SevenNet-0+D3(BJ) (machine-learned potential) run on ordered Mg₀.₅Zn₀.₅O in Pmn2₁, #31 finished: V/N = 12.0 Å³/atom
SevenNet-0 (machine-learned potential) run on ScInGa₂O₆ in R3, #146 finished: E_form = -2.19 eV/atom
PBE+D3(BJ) run on AlVTe₄ in P6̄m2, #187 finished: net magnetization = 0.15 μB/atom
DFT-r2SCAN run on nickelphosphide (trinickel phosphide) finished: electronic density of states near the Fermi level (within about 0.4 eV) = 0.580 states/eV per atom
r2SCAN+D3(BJ) run on Ga₂Sb₂PAs₃ in Cm, #8 (remark: doubtful: it includes the strain energy of another functional's geometry) finished: E_form = -0.11 eV/atom
vdW-DF run on 4H-silicon carbide in P6₃mc, #186, under an applied pressure of 10 GPa finished: V/N = 10.3 Å³/atom [measured: SiC (R3m) at ambient pressure: volume 10.33 Å³/atom (diffraction)]
DFT-PBE run on NiSBr, sheet finished: E_vac − E_F = 5.28 eV
PBE+D3(BJ) run on AgIn in P6̄m2, #187, under uniaxial strain of +2% in the [112̄0] direction finished: electronic density of states near the Fermi level (within about 0.2 eV) = 0.294 states/eV per atom, E_strained − E_unstrained = 0.946 meV atom⁻¹, uniaxial stress (tension positive) = 0.744 GPa
DFT-PBEsol run on ordered InTe₀.₅S₀.₅ in Fmmm, #69 finished: V/N = 28.1 Å³/atom
rSCAN run on molybdenum mononitride in F4̄3m, #216 finished: electronic density of states near the Fermi level (within about 0.2 eV) = 0.993 states/eV per atom, Fermi velocity averaged over the Fermi surface = 4.055 10⁵ m/s
DFT-PBE run on potassium tetrafluoroindate in I4/mcm, #140 finished: mass per unit volume = 4.217 g cm⁻³, lattice constant a = 5.372 Å, unit cell dimension c = 12.55 Å
DFT (LDA) run on Ge₂SbInTe₅ in P3m1, #156 finished: V/N = 28.2 Å³/atom
DFT-PBEsol run on w-BN in P63mc, +3% uniaxial strain along [0001] finished: E_strained − E_unstrained = 15.74 meV atom⁻¹, uniaxial stress (tension positive) = 28.05 GPa
DFT-PBE run on aluminum niobate in Imm2, #44, +2% (001) biaxial strain finished: calculated bandgap energy = 3.75 eV
DFT-r2SCAN run on Sb4Se3Te3, sheet finished: m_e* = 0.14 m₀
DFT-PBE run on CaMgH4 in P21/m, -1.5% biaxial strain in the (010) plane finished: lattice constant a = 5.775 Å, b = 3.685 Å, unit cell dimension c = 6.018 Å, mass per unit volume = 1.803 g cm⁻³, mean distance to the closest neighbouring atom = 2.002 Å, shortest bond length from Mg to its first coordination sphere = 1.903 Å